With GW (G0W0 from r2SCAN), we obtain for two-layer pseudowollastonite (CaSiO3) (C2/c) (+2% biaxial strain in the (001) plane, other dimensions held) a calculated lowest direct bandgap of 7.353 eV.
With HSE, we obtain for Na2 Rb2 S1 Te1 (P4mm, tetragonal) (keeping the Cs2Na2STe lattice) a calculated lowest direct bandgap of 2.552 eV.
With GGA-PBEsol, we obtain for Al1 O8 Sc1 Ta2 (Imm2, orthorhombic) a calculated lowest direct bandgap of 2.705 eV.
Calculations on Ag1 Al1 S2 (P3m1, trigonal) (+1% equibiaxial strain in (10-10), other strain components zero) with HSE yield a calculated lowest direct bandgap of 2.785 eV, a strain-induced change in total energy of 2.260 meV per atom and an avg. in-plane stress (+ = tension) of 1.931 GPa. In experiments on unstrained Ag1 Al1 S2 (I-42d), the band gap is 3.19 eV (single crystal, 300 K, thermoreflectance).
Calculations on Ge1 Hf2 Mg2 O8 (C2, monoclinic) with sX-LDA yield a calculated lowest direct bandgap of 5.147 eV.
Calculations on Na2BaSiSe4 (I-42m) with HISS yield a calculated lowest direct bandgap of 3.527 eV.
Calculations on Cd6 Hg1 Se3 Te4 (R3m, rhombohedral) with HSE yield a calculated lowest direct bandgap of 0.731 eV.
With CAM-B3LYP, we obtain for spinel Mg2SiO4 (+3% isotropic strain within the (110) plane) a calculated lowest direct bandgap of 9.742 eV. Measurements on unstrained Mg2SiO4 (forsterite, Pnma) find a band gap of 7.8 eV.
Calculations on CuYTe2 (R3m) (on the lattice of CuInTe2) with GW (G0W0 from r2SCAN) yield a calculated lowest direct bandgap of 1.073 eV.
With SCAN0, we obtain for As2 Cu1 Ga3 Se2 (P-4m2, tetragonal) a calculated lowest direct bandgap of 1.868 eV.
Calculations on Y2In3Ga3N8 (P3m1) (on the lattice of Sc2In3Ga3N8) with HSE yield a calculated lowest direct bandgap of 1.845 eV.
Calculations on Cl3 Cs2 K1 (P-3m1, trigonal) (keeping the Cs2KBr3 lattice) with HSE03 yield a calculated lowest direct bandgap of 5.510 eV.